Calculated properties

Mg3Ir4Al7 [C2/m, no. 12] | r2SCAN | interband ε2 (3 eV): 9.9 | interband ε2 (5 eV): 9.7
CsTaSiS5 [P-1, no. 2] | r2SCAN+rVV10 | field gradient Vzz (Cs): 3.32 ×10²¹ V/m² | field gradient's asymmetry (Cs): 0.78 | quadrupole coupling size (Cs): 0.275 MHz | highest NQR line (Cs): 0.055 MHz | field gradient Vzz (Ta): 10.6 ×10²¹ V/m² | field gradient's asymmetry (Ta): 0.29
C8H20AuF6N4P [C2/m, no. 12] | r2SCAN+rVV10 | formation energy: -0.64 eV/atom
C2H4N6O [Pnn2, no. 34] | r2SCAN+rVV10 shifted to the HSE06 gap | refractive index at long wavelengths: 1.69 | electronic permittivity: 2.85 | refractive index at 589 nm: 1.71 | birefringence at long wavelengths: 0.127 | birefringence at 589 nm: 0.137 | Abbe number: 38
Tl2SiS3 [P-1, no. 2] | r2SCAN+rVV10 | electron effective mass: 0.56 m_e
CaMgSi [P21/m] | r2SCAN | computed band gap: 0.28 eV [expt.: CaMgSi (Pnma): band gap = 0.26 eV (photoemission)]
CaAgIn2 [Cmcm] | r2SCAN | reflectance (450 nm): 61 % | reflectance (550 nm): 61 % | reflectance (633 nm): 59 % | reflectance (650 nm): 59 %
SrPt2Sn2 [P4/nmm, no. 129] | r2SCAN | unscreened plasma energy of free electrons: 4.78 eV | least unscreened plasma energy over polarisations: 3.04 eV | lowest plasmon: 12.12 eV | plasmonic quality −ε1/ε2 at 633 nm: 0.70 | sunlight absorbed by an opaque piece: 35 % | daylight through a 10 nm film: 36 %
Ba2Ga7Ge [P-4m2, no. 115] | r2SCAN | electrons per atom (filled shells, Ge 4s): 1.5 | band centre from the Fermi level (filled shells, Ge 4s): -8.21 eV | electrons per atom (filled shells, Ge 4p): 2.8 | band centre from the Fermi level (filled shells, Ge 4p): -3.31 eV
YCuSn [P63mc, no. 186] | r2SCAN | resistivity times mean free path along worst axis: 145 ×10⁻¹⁶ Ω m²
Ba2Ce(CO3)3F [P21/m, no. 11] | r2SCAN+U | other spins edge below the valence band top: 1.72 eV | other spins edge above the conduction band bottom: 0.88 eV
RbNb2PSe10 [Pc] | HSE06 | computed band gap: 1.77 eV
Hf3ZnO [Cmcm, no. 63] | r2SCAN | volume: 16.2 Å³/atom
C6H20N2S6 [P2/c] | HSE06 | computed least direct gap: 2.88 eV | computed band gap with spin-orbit coupling: 2.86 eV
Hf2TaN4 [Fd-3m] | r2SCAN | reflectance (450 nm): 21 % | reflectance (550 nm): 14 % | reflectance (633 nm): 9 % | reflectance (650 nm): 10 %
PbPd2O4 [I41/a] | r2SCAN | resistivity times mean free path along worst axis: 47.5 ×10⁻¹⁶ Ω m²
PuPdGa [P63/mmc] | r2SCAN | sizes of spin moments (with spin-orbit coupling, Pu): 4.71 μB
Ti3Mn4Ge4 [Immm, no. 71] | r2SCAN | site moments (Mn): 2.91 μB
Y2PdAg3 [Pmm2] | r2SCAN | bulk modulus: 76 GPa
Ga5Al [Cmmm, no. 65] | r2SCAN | interband ε2 (3 eV): 4.3 | interband ε2 (5 eV): 0.82
Cm2Se2S [Cmcm, no. 63] | r2SCAN+rVV10 | nearest neighbours (Cm–S): 2.73 Å | nearest neighbours (Cm–Se): 2.90 Å
Ra2VSe4 [P21/m, no. 11] | r2SCAN+rVV10 | field gradient Vzz (V): 6.83 ×10²¹ V/m² | field gradient's asymmetry (V): 0.15 | quadrupole coupling size (V): 8.59 MHz | highest NQR line (V): 1.84 MHz
GdInI [P-3m1, no. 164], Mössbauer hyperfine parameters of 155Gd | r2SCAN+rVV10 | isomer shift against a source in SmPd3 (Gd): 0.65 mm/s | quadrupole coupling (Gd): 1.19 mm/s | field gradient Vzz (Gd): 2.70 ×10²¹ V/m² | field gradient's asymmetry (Gd): 0.07
La2ZrO5 [Pnma, no. 62] | r2SCAN | electrons per atom (filled shells, O 2p): 4.8 | band centre from the valence band top (filled shells, O 2p): -1.51 eV